HfCo₄As₂ (Pmn2₁, no. 31); DFT (PBE); volume: 13.2 Å³ per atom
TaVN₂ (P3̄m1, no. 164); MACE-MPA-0 (machine-learned potential); bulk modulus: 273 GPa
NiZn₂O₃ (Cm, no. 8); DFT (r2SCAN) (remark: not the ground state); magnetic moment: 0.00 μB per atom
C15 TaV₂ (Fd3̄m, no. 227); DFT (LDA); volume: 14.3 Å³ per atom; vs measured: volume = 15.29 Å³/atom (diffraction)
ZnMn₅Ir₂ (Amm2, no. 38), in the unit cell of MgMn₅Ir₂; DFT (PBE) (remark: doubtful); mean distance to the nearest neighbour: 2.608 Å; mean distance from the Zn site to its 12 nearest neighbours: 2.670 Å
TiWNi₂Si₄ (P2/m, no. 10), pressurized to 8 GPa; DFT (PBEsol); density of states within about 0.2 eV of the Fermi level: 0.462 states/eV per atom
lutetium orthotantalate (P4̄m2, no. 115), pressurized to 5 GPa; PET-OMAD-S+D3(BJ) (machine-learned potential) (remark: without LO-TO splitting); highest zone-center phonon: 676 cm⁻¹
WVSe₄ (P6̄m2, no. 187), -2.25% axial strain along [11̄00] at fixed cross-section; PBE+D3(BJ); density of states within about 0.2 eV of the Fermi level: 0.276 states/eV per atom; spin polarisation near the Fermi level: -21.49 %; largest spin moment on one atom: 0.804 μB; energy relative to the unstrained cell: 5.734 meV/atom; uniaxial stress, positive in tension: -4.124 GPa
Hf2WMo3N6 (P3m1), -1.6% uniaxial strain along [0001]; DFT (r2SCAN); volume: 10.5 Å³ per atom
HfZrSiGe (Pm), +1% biaxial strain in the (001) plane; PET-MAD-S 1.6 (machine-learned potential); energy relative to the unstrained cell: 2.355 meV/atom; mean in-plane stress, positive in tension: 2.105 GPa
anti-Ruddlesden–Popper Ca4As2O (I4/mmm), +1% uniaxial strain along [001]; DFT (PBEsol); electron effective mass: 0.26 electron masses
SnSiO₃ (P2/c, no. 13); DFT (PBE); hole mass (harmonic mean over directions): 1.286 m_e
zirconium silicon telluride (P4/nmm, no. 129), biaxially strained by -0.5% in the (100) plane; PBE+D3(BJ); energy relative to the unstrained cell: 0.574 meV/atom; mean in-plane stress, positive in tension: -0.879 GPa
InAlAsP (Pmm2); DFT (PBE); lattice constant a: 4.107 Å; lattice constant b: 4.137 Å; lattice constant c: 5.846 Å; density: 4.140 g/cm³; mean distance to the nearest neighbour: 2.476 Å; shortest distance from As to its first shell of neighbours: 2.485 Å
V₆O₇F₅ (Amm2, no. 38), 43% unlike-species pairs, Amm2 ordering; DFT (r2SCAN); density of states within about 0.4 eV of the Fermi level: 0.325 states/eV per atom; spin polarisation near the Fermi level: 99.99 %; largest spin moment on one atom: 1.692 μB
wolframite-type scandium orthotantalate, biaxially strained by -3% in the (001) plane; DFT (PBEsol); energy relative to the unstrained cell: 21.44 meV/atom; mean in-plane stress, positive in tension: -10.28 GPa